Calculated properties

Within PET-OMAD-S (machine-learned potential), Ge₄PbSSeTe₃ (Cm) is found to have a volume of 25.3 A^3/atom.
Within PBEsol, As₂In₆NP₃ (Cm) is found to have a volume of 24.3 A^3/atom.
Within MACE-MPA-0 (machine-learned potential), B₆Ba (Pm3̄m) is found to have a volume of 11.0 A^3/atom. In experiments on it, the volume is 11.11 Å³/atom (diffraction).
Within r²SCAN, I₆K₂Mn (Fm3̄m) is found to have a volume of 39.4 A^3/atom.